chalcopyrite copper aluminum sulfide by DFT-LDA -> theoretical direct gap E<sub>g</sub>,dir 1.926 eV; vs expt.: band gap = 3.5 eV (chalcopyrite, 298 K)
Cu2GaAlO4 (P-3m1) by GGA-PBEsol -> theoretical direct gap E<sub>g</sub>,dir 2.115 eV
tetragonal SrHfO3 (I4/mcm) by r²SCAN -> theoretical direct gap E<sub>g</sub>,dir 4.650 eV; vs expt.: SrHfO3 (Pnma): band gap = 6.1 eV (film, spectroscopic ellipsometry)
yttrium(III) iodide (C2/m) by PBE+D3(BJ) -> theoretical direct gap E<sub>g</sub>,dir 2.499 eV
ZnCdGaSc<sub>3</sub>O<sub>8</sub> (R3m) by PBE0+D3(BJ)-ATM -> theoretical direct gap E<sub>g</sub>,dir 5.071 eV
HfTiS2Se2, sheet, -1.6% biaxial strain in its plane by HSE03 -> theoretical direct gap E<sub>g</sub>,dir 0.519 eV
ordered In<sub>0.25</sub>Ga<sub>0.75</sub>Se (P3m1), uniaxial ε_[11-20] = +2.4%, ε<sub>⊥</sub> = 0 by HSE06+D3(BJ) -> theoretical direct gap E<sub>g</sub>,dir 1.150 eV
Ga<sub>2</sub>B<sub>3</sub>N<sub>3</sub>P<sub>2</sub> (Cm), in the Al<sub>2</sub>B<sub>3</sub>N<sub>3</sub>P<sub>2</sub> lattice by GGA-PBEsol -> theoretical direct gap E<sub>g</sub>,dir 1.890 eV
ordered In<sub>0.25</sub>Ga<sub>0.75</sub>Se<sub>0.625</sub>S<sub>0.375</sub> (P3m1), under 0.5 GPa pressure by PBE+D3(BJ) -> theoretical direct gap E<sub>g</sub>,dir 0.765 eV
BaSrZr2O6 (Cmcm), -0.8% biaxial strain in the (001) plane by r²SCAN -> theoretical direct gap E<sub>g</sub>,dir 3.955 eV
Mg3CdO4 (Pm-3m), -0.5% biaxial strain in the (111) plane by r²SCAN -> theoretical direct gap E<sub>g</sub>,dir 3.917 eV
β-LaSc3B4O12 (R32) by HSE -> theoretical direct gap E<sub>g</sub>,dir 6.449 eV